- BaS3 (P-421m), P at the S position, site 2c at 0 0.5 0.21: r²SCAN+rVV10 with HSE06 band edges zero phonon line (electron capture at charge 0) 1.42 eV, relaxation energy (electron capture at charge 0) 0.51 eV, mean phonon energy (electron capture at charge 0) 32 meV, lower bound on the Huang Rhys factor (electron capture at charge 0) 15.7, classical barrier to nonradiative capture (electron capture at charge 0) 0.41 eV, emission peak if radiative (electron capture at charge 0) 0.91 eV
- HfTaC2 (P4/mmm), (100) slab, outermost layer half a layer of HfC, subsurface TaC: DFT (r2SCAN) work function 2.83 eV
- ZrS2 (P63mc), (0001) slab, outermost layer S, subsurface Zr, from the bulk band edges: hybrid DFT (HSE06) ionization potential 6.86 eV [experiment: ZrS2 (P-3m1): ionisation energy = 6.9 eV (single crystal, (001) face, photoemission threshold)]
- Pb(OH)I (Pnma), F on O's site: r²SCAN with HSE06 band edges transition level above valence band (+1/-1) 2.35 eV, transition level below conduction band (+1/-1) 1.34 eV
- marcasite-type OsTe2, Sb at the Te position: hybrid DFT (HSE06) transition level above valence band (0/-1) 0.01 eV, transition level below conduction band (0/-1) 1.11 eV
- Ba2SrCaSe4 (P2/m), (111) slab, outermost layer Ba2SrCaSe4, subsurface Ba2SrCaSe4, from the bulk band edges: hybrid DFT (HSE06) ionization potential 4.91 eV
- YMo0.25Mn0.75B4 (Pbam), chemically disordered alloy: DFT (r2SCAN) energy of formation -0.64 eV per atom
- ZnRh2Se4 (Fd-3m), interstitial Zn: r²SCAN with HSE06 band edges (remark: further charges may be stable) unpaired electrons (charge +2) 0.00, unpaired electrons (charge +1) 1, unpaired electrons (charge 0) 0.00